| compound | space group | system | experiment | method | remark | result |
|---|---|---|---|---|---|---|
| rhombohedral BaSr2Ga3Sn3H3 | R3 | - | - | MACE-MPA-0 (machine-learned potential) | - | cell volume per atom 23 Å3/atom |
| rhombohedral CaZn4S4Se | R3m | - | - | GGA-PBEsol | without LO-TO splitting | highest-frequency Γ mode without LO–TO splitting 372 cm^-1 |
| orthorhombic ordered Ba0.5Sr0.5Zn2 | Immm | - | - | PET-OMat-S (machine-learned potential) | - | cell volume per atom 28 Å3/atom |
| SrReGe | P4/nmm | - | - | r²SCAN | - | cell volume per atom 26 Å3/atom |
| orthorhombic Au2SiS3 | Cmc2_1 | using the Ag2SiS3 cell parameters | - | r²SCAN | - | calculated VBM–CBM gap 1.7 eV |
| tetragonal Ta3S2 | I4/mmm | - | Ta3S2 (Aem2): volume 18.05 Å³/atom (diffraction) | rVV10 | doubtful: two programs disagree under rVV10 | cell volume per atom 18 Å3/atom |
| tetragonal VGeAs | I4mm | - | - | r²SCAN | - | formation enthalpy -0.2 eV atom⁻¹ |
| MgLu3N | Pm-3m | - | - | r²SCAN | - | cell volume per atom 21 Å3/atom |
| monoclinic Mo2InGaO6 | Pm | - | - | BEEF-vdW | doubtful | spin polarisation of the electronic states near the Fermi level 83.86 % |
| cubic LaNbAl4 | F-43m | using the ScNbAl4 cell parameters | - | PBEsol+DMFT | - | largest persistent d-electron local moment in the paramagnet 0.158 Bohr magnetons; largest instantaneous d-shell moment m_inst 1.753 Bohr magnetons; quasi-particle mass in units of the bare band mass 1.097 |
| SrAg4Sb2 | R-3m | +3% uniaxial strain along [11-20] | - | r²SCAN | - | lowest zone-centre optic mode frequency (negative when imaginary) 35.72 cm^-1 |
| trigonal BaSrCa2O2S2 | P3m1 | - | - | GGA-PBEsol | - | cell volume per atom 24 Å3/atom |
| orthorhombic Nb2PdSi2 | Immm | - | - | HSE | - | cell volume per atom 15 Å3/atom |
| orthorhombic PbCd3SeTe3 | Pmm2 | - | - | GGA-PBEsol | - | formation enthalpy -0.3 eV atom⁻¹ |
| monoclinic ZnTeO4 | P2/c | pressurized to 12 GPa | - | r²SCAN | - | cell volume per atom 10 Å3/atom |
| ZnS | R3m | +1.5% biaxial strain in the (0001) plane | unstrained ZnS (β, F-43m): band gap 3.6 eV (0 K) | rVV10 | - | calculated direct gap E_g,dir 1.750 eV |